First-principles data

Calculations on BCT-zinc monoxide with vdW-DF2 (remark: without LO-TO splitting) yield an ω_max(Γ) of 541 cm^-1. As measured, ZnO (P63mc) has a highest zone-centre phonon of 552 cm⁻¹ (the silent B1 mode, at 10 K, by inelastic neutron scattering, on a single crystal). Calculations on TiSi2O6 (C222) (at 6 GPa) with rigid-ion Morse (force field) (remark: without LO-TO splitting) yield an ω_max(Γ) of 1131 cm^-1. Calculations on orthorhombic HfZr₂SnO₈ (Pmm2) with MACE-MPA-0 (machine-learned potential) (remark: without LO-TO splitting) yield an ω_max(Γ) of 647 cm^-1. With PBEsol, we obtain for tetragonal PbHfO₂S (P4/mmm) (at 9 GPa) (remark: without LO-TO splitting) an ω_max(Γ) of 532 cm^-1. Calculations on cubic Cu₂AuIn (F4̄3m) with SevenNet-l3i5 (machine-learned potential) (remark: without LO-TO splitting) yield an ω_max(Γ) of 141 cm^-1. With Stillinger-Weber (force field), we obtain for a sheet of Mo₃S₄Se₂ (-1% biaxial strain in its plane) (remark: without LO-TO splitting) an ω_max(Γ) of 495 cm^-1. Calculations on CuPt-ordered InGaP₂ (at 1.5 GPa) with MACE-MPA-0 (machine-learned potential) (remark: without LO-TO splitting) yield an ω_max(Γ) of 350 cm^-1. Experiment gives InGaP2 (alloy, F-43m) at ambient pressure a highest zone-centre phonon of 372 cm⁻¹ (infrared transmission). With SevenNet-0 (machine-learned potential), we obtain for rhombohedral MgZnSn₂O₆ (R3) (remark: without LO-TO splitting) an ω_max(Γ) of 585 cm^-1. Calculations on hexagonal HCdOCl (P6₃mc) (+1.2% uniaxial strain along [11-20]) with PBE (remark: without LO-TO splitting) yield an ω_max(Γ) of 3645 cm^-1. Calculations on Si2GeO6 (C2) with MACE-MPA-0 (machine-learned potential) (remark: without LO-TO splitting) yield an ω_max(Γ) of 1084 cm^-1. With PBE, we obtain for rhombohedral Al₂PSb (R3m) (+0.5% biaxial strain in the (0001) plane) (remark: without LO-TO splitting) an ω_max(Γ) of 404 cm^-1. Calculations on rock-salt rubidium chloride with r2SCAN (remark: without LO-TO splitting) yield an ω_max(Γ) of 120 cm^-1. In the lab, RbCl (Fm-3m) shows a highest zone-centre phonon of 118 cm⁻¹ (film, far-infrared transmission).